Computed values

Formula & Space group & Case & Functional & Remark & Result & observed \\
\hline
rhombohedral Cd$_5$Mg$_2$Te$_7$ & #160 & -1.6% axial strain in the [0001] direction & DFT-LDA & - & calculated energy gap 0.88 eV & - \\
orthorhombic Co$_4$Si$_4$TaTi$_3$ & #25 & - & GGA-PBEsol & - & D(E) averaged from about 0.4 eV below to about 0.4 eV above E$_F$ 0.837 states/eV per atom & - \\
As4Se2S3 & C2/c & -2.4% uniaxial strain along [100] & r2SCAN+rVV10 & - & median optical transition energy 3.940 eV & - \\
monoclinic Al$_3$In$_2$N$_7$Sc$_2$ & #8 & -0.8% axial strain in the [010] direction & GGA-PBEsol & - & E$_{strain}$ 0.562 meV/atom; stress along the uniaxial loading direction (positive for tension) -2.059 GPa & - \\
Al3NAs2 & P-3m1 & - & PET-OMAD-S (machine-learned potential) & without LO-TO splitting & highest Γ-point phonon frequency 402 1/cm & - \\
cubic H$_6$LiNa$_2$Ni & #225 & pressure: 6 GPa & PBEsol+DMFT & - & largest lasting magnetic moment of any d shell in the paramagnetic regime 0.125 μ_B; largest instantaneous d-shell moment m$_{inst}$ 0.999 μ_B; quasiparticle mass enhancement 1.147 & - \\
rhombohedral AlAs$_2$LaO$_6$ & #148 & - & DD-RSH-CAM & - & calculated energy gap 5.11 eV & - \\
cubic LaLiNiSi & #216 & - & DFT-LDA & - & hole effective mass m$_h$* harmonically averaged over directions 1.004 m_0 & - \\
triclinic C$_4$H$_{12}$F$_4$O$_2$Se$_2$Sn$_2$ & #2 & pressure: 8 GPa & HLE16 & - & calculated minimum direct band gap 3.946 eV & - \\
monoclinic C$_4$Cr$_2$MoTa & #10 & - & r2SCAN meta-GGA & - & crystallographic density D$_x$ 8.962 g/cc; avg. NN distance r$_{NN}$ 2.132 Å; a 5.157 Å; lattice parameter b 3.077 Å; unit-cell parameter c 5.338 Å; conventional-cell β 110.2 ° & - \\
tetragonal Pd$_8$Ta & #139 & - & HSE06 hybrid DFT & - & D(E) averaged from about 0.2 eV below to about 0.2 eV above E$_F$ 0.385 states/eV per atom; VRH shear modulus G 71.44 GPa; Hill-averaged Young's modulus 190.4 GPa; elastic modulus C$_{11}$ 312.4 GPa; elastic modulus C$_{12}$ 103.9 GPa; elastic modulus C$_{13}$ 159.2 GPa & - \\
orthorhombic GaNbO$_4$ & #30 & - & r2SCAN meta-GGA & - & a 4.921 Å; lattice parameter b 4.661 Å; unit-cell parameter c 5.584 Å; crystallographic density D$_x$ 5.876 g/cc; avg. NN distance r$_{NN}$ 1.916 Å & - \\
tetragonal ClF$_4$NO & #108 & - & r2SCAN+D3(BJ) & - & calculated minimum direct band gap 2.285 eV & - \\
tetragonal PdSi$_2$Ti & #123 & biaxially strained by +2% in the (001) plane & GGA-PBEsol & - & calculated energy gap 0.00 eV & - \\
orthorhombic Ag$_5$Mo$_2$Rh & #38 & - & GGA-PBEsol & - & formation energy per atom 0.53 eV atom⁻¹ & - \\
monoclinic Ga$_2$GeIn$_2$O$_8$ & #12 & biaxially strained by -1% in the (001) plane & r2SCAN meta-GGA & - & longest Ga–X distance (X = first-shell neighbor) 1.876 Å; lattice strain perpendicular to the (001) planes 0.862 % & - \\
monoclinic HfMo$_2$PtSe$_8$ & #10 & pressure: 2 GPa & vdW-DF2 & - & D(E) averaged from about 0.4 eV below to about 0.4 eV above E$_F$ 0.633 states/eV per atom & - \\
TiNbCo2Cu & Ama2 & - & GGA-PBEsol & - & polycrystalline P-wave velocity 5.863 km s⁻¹; transverse elastic wave velocity in the polycrystal 2.832 km s⁻¹; Debye temperature from elastic wave velocities 401.0 K & - \\
monoclinic C$_2$Ti$_5$W & #6 & - & PET-OMat-S (machine-learned potential) & - & volume 14.2 Å³ per atom & - \\
tetragonal Cu$_5$Pt$_3$ & #123 & - & r2SCAN meta-GGA & - & D(E) averaged from about 0.2 eV below to about 0.2 eV above E$_F$ 0.526 states/eV per atom & - \\
monoclinic AsMg$_2$P$_3$Pb$_2$ & #5 & - & GLLB-SC & - & hole effective mass m$_h$* harmonically averaged over directions 0.214 m_0 & - \\
monoclinic C$_{10}$H$_8$N$_2$S$_2$ & #14 & - & HSE06+D3 & - & calculated minimum direct band gap 4.006 eV; hole effective mass m$_h$* harmonically averaged over directions 1.319 m_0 & - \\
NbCo3B2 & P6/mmm & - & HSE12s & without LO-TO splitting & highest Γ-point phonon frequency 733 1/cm & - \\
tetragonal Au$_2$O$_4$PTl & #121 & - & revTPSS & - & lowest photon energy hν with α ≥ 10 μm⁻¹ 1.925 eV; spectral reflectance at 589 nm 26.87 %; refractive index at 589 nm 2.989; extinction coefficient at 589 nm 0.661; refractive index at 193 nm 1.876; extinction coefficient at 193 nm 1.332 & - \\
rhombohedral FeNa$_2$RuSe$_6$ & #148 & - & GGA-PBEsol & - & D(E) averaged from about 0.2 eV below to about 0.2 eV above E$_F$ 0.737 states/eV per atom; spin polarization near E$_F$ 7.39 %; max. atomic spin moment m$_s$ 2.032 μ_B & - \\
PbN3Cl & P21/m & - & evGW0@PBEsol & - & lowest photon energy hν with α ≥ 10 μm⁻¹ 4.298 eV; spectral reflectance at 589 nm 15.38 %; refractive index at 589 nm 2.290; extinction coefficient at 589 nm 0.000; refractive index at 193 nm 2.173; extinction coefficient at 193 nm 1.533 & - \\
NaCl-type HgS & - & - & HSE06 hybrid DFT & - & volume 20.9 Å³ per atom & HgS (F-43m): volume = 25.05 Å³/atom (diffraction) \\
tetragonal Ba$_2$CuInO$_3$S & #129 & - & GGA-PBEsol & - & median optical transition energy 5.875 eV & - \\
tetragonal NiSiY & #109 & - & SevenNet-0 (machine-learned potential) & without LO-TO splitting & highest Γ-point phonon frequency 337 1/cm & - \\
tetragonal Ga$_2$Se$_2$Te & #109 & +1% (100) biaxial strain, out-of-plane dimension fixed & MACE-MPA-0 (machine-learned potential) & - & E$_{strain}$ 1.097 meV/atom; average in-plane stress (tensile positive) 0.574 GPa & - \\
orthorhombic CaCuLuS$_3$ & #63 & - & GGA-PBEsol & - & formation energy per atom -1.68 eV atom⁻¹ & - \\
tetragonal AlKSe$_2$ & #140 & biaxially strained by -2.4% in the (001) plane & revTPSS & - & volume 25.0 Å³ per atom & - \\